Simulation summary

With r²SCAN, we obtain for NaSbF6 in #225 (uniaxially strained by +0.8% along [110]) a mean electron mass of 0.95 electron masses.
With r²SCAN, we obtain for TiSiO4 in #31 a mean electron mass of 1.24 electron masses.
With GGA-PBE, we obtain for Hf2ZrSiO8 in #3 a mean electron mass of 0.94 electron masses.
With r²SCAN, we obtain for ScInBi2O6 in #146 (sheared by +6.75% between the [0001] and [11-20] axes) (remark: doubtful) a mean electron mass of 0.74 electron masses.
Calculations on GeTiO3 in #38 with WC (remark: doubtful) yield a mean electron mass of 1.56 electron masses.
With r²SCAN, we obtain for glaserite-type K3NaSe2O8 (uniaxially strained by +1.5% along [1-100]) a mean electron mass of 0.56 electron masses.
With LDA, we obtain for CsLiPb2Cl6 in #123 (P = 1.5 GPa) a mean electron mass of 0.41 electron masses.
With GGA-PBEsol, we obtain for SnSi2O6 in #5 (uniaxially strained by +1% along [001]) a mean electron mass of 0.57 electron masses.
Calculations on HfZrSnS6 in P3m1 with r2SCAN+D3(BJ) yield a mean electron mass of 0.60 electron masses.
Calculations on Pb2ZrTiO6 in #25 ((001)-plane biaxial strain: -0.5%) with SCAN (remark: doubtful) yield a mean electron mass of 1.22 electron masses.
With GLLB-SC, we obtain for TiRuO3 in #161 (P = 2.5 GPa) a mean electron mass of 1.83 electron masses.
With GGA-PBEsol, we obtain for PbTeO3 in #11 (uniaxially strained by -2% along [010]) (remark: doubtful) a mean electron mass of 0.72 electron masses.
Calculations on B2AlAsSb2 in #156 with r²SCAN yield a mean electron mass of 0.33 electron masses.
Calculations on fluorite TiO2 in #225 with LDA yield a mean electron mass of 0.63 electron masses. In the lab, TiO2 (anatase, I41/amd) shows an electron mass of 1 m_e (single crystal).
With PBE+D3(BJ), we obtain for Mg2GeSnN4 in #7 ((001)-plane biaxial strain: +1%) a mean electron mass of 0.19 electron masses.
With GGA-PBE, we obtain for zinc-blende CdSe in F-43m (+2% biaxial strain in the (001) plane) a mean electron mass of 0.05 electron masses. In the lab, CdSe (F-43m) shows an electron mass of 0.119 m_e (film, doped, 10.5 nm, 4.2 K, cyclotron resonance).
With vdW-DF-cx, we obtain for Mo2S3Se in P3m1 (-3% uniaxial strain along [0001], other dimensions held) a mean electron mass of 0.57 electron masses.
Calculations on LuScAlN3 in #44 with LDA (remark: doubtful: the gap is so narrow that the bands may be inverted) yield a mean electron mass of 0.24 electron masses.
Calculations on YLaSiGeO7 in P1 (+3.6% biaxial strain in the (010) plane, other dimensions held) with GGA-PBEsol yield a mean electron mass of 0.50 electron masses.
With TPSS, we obtain for ScGe2TaO6 in #225 (P = 4.5 GPa) a mean electron mass of 0.27 electron masses.
Calculations on BaSi6N8 in Imm2 with GGA-PBEsol yield a mean electron mass of 1.06 electron masses.
With GGA-PBE, we obtain for LiCuS in #194 ((0001)-plane biaxial strain: +3%) a mean electron mass of 0.13 electron masses.
Calculations on ScGa3Al4N8 in #6 with GGA-PBE yield a mean electron mass of 0.27 electron masses.
With r2SCAN+rVV10, we obtain for LiSb2NbO6 in P4mm a mean electron mass of 0.58 electron masses.
With GGA-PBE, we obtain for ordered Mg0.5Zn0.5Se in #156 a mean electron mass of 0.13 electron masses.
With GGA-PBEsol, we obtain for NaCu2Br3 in #63 a mean electron mass of 0.31 electron masses.
Calculations on Zn4GeSiO8 in I-4 (-1% uniaxial strain along [110]) with PBEsol+D3 yield a mean electron mass of 0.28 electron masses.
With GLLB-SC, we obtain for HfO2 in #12 (+1.6% biaxial (100) strain at constant perpendicular cell length) a mean electron mass of 2.19 electron masses.
Calculations on Zr2GeSiO8 in #44 with revTPSS yield a mean electron mass of 0.44 electron masses.
Calculations on TlInTe5 in #5 with PBE+D3(BJ) (remark: doubtful: the gap is so narrow that the bands may be inverted) yield a mean electron mass of 0.20 electron masses.
With rSCAN, we obtain for Zn2HfPbO6 in #146 a mean electron mass of 0.32 electron masses.
With GGA-PBE, we obtain for SnSi5C6 in #156 ((0001)-plane biaxial strain: +2.25%) a mean electron mass of 0.40 electron masses.